## MgCa5Se6 [Cm]
rMS-RPBEl results
remark: doubtful: it includes the strain energy of another functional's geometry
formation enthalpy: -1.7 eV/atom

## Ta2TiCo9 [P-3m1]
MACE-MPA-0 (machine-learned potential) results
polycrystalline transverse sound velocity: 3.096 km/s
ΘD (elastic): 449.1 K

## cesium lead bromide (CsPbBr3) [Cmcm], +3.6% biaxial strain in the (010) plane
DFT-PBEsol results
mean atomic volume: 37 Å³ per atom
experimental value: unstrained CsPbBr3 (Pnma): volume = 39.83 Å³/atom (diffraction)

## ordered HgS0.8Se0.2 [Imm2]
DFT-r2SCAN results
mean atomic volume: 27 Å³ per atom

## MgCu2GeTe4 [I-42m], at 8 GPa
vdW-DF-cx results
mean atomic volume: 26 Å³ per atom

## ordered Sr0.75Ca0.25Cl2 [I4/mmm]
DFT-PBEsol results
mean atomic volume: 27 Å³ per atom

## AlB3N4 [P-4m2], +1.5% uniaxial strain along [110]
DFT-r2SCAN results
remark: without LO-TO splitting
highest Γ-point phonon frequency: 1174 cm-1

## TiAg2BeS4 [I-42m]
DFT-PBEsol results
remark: doubtful
ε(0): 12

## KSr2Ca3 [P4/mmm]
PET-MAD-S 1.6 (machine-learned potential) results
remark: without LO-TO splitting
highest Γ-point phonon frequency: 137 cm-1

## Pt [Fm-3m]
SOGGA results
DOS within ~0.2 eV of EF: 1.735 states/eV per atom
mean carrier speed at the Fermi energy: 4.453 10⁵ m/s
directionally averaged bare plasma frequency: 9.034 eV
orientationally averaged ρλ figure of merit: 3.404 10⁻¹⁶ Ω m²
experimental value: plasma energy = 5.15 eV (fcc, optical)

## TiMo2 [Cmmm]
EAM (force field) results
remark: without LO-TO splitting
highest Γ-point phonon frequency: 298 cm-1

## SnCaBr4 [C2/m]
OFR2 results
calculated band-gap energy: 2.6 eV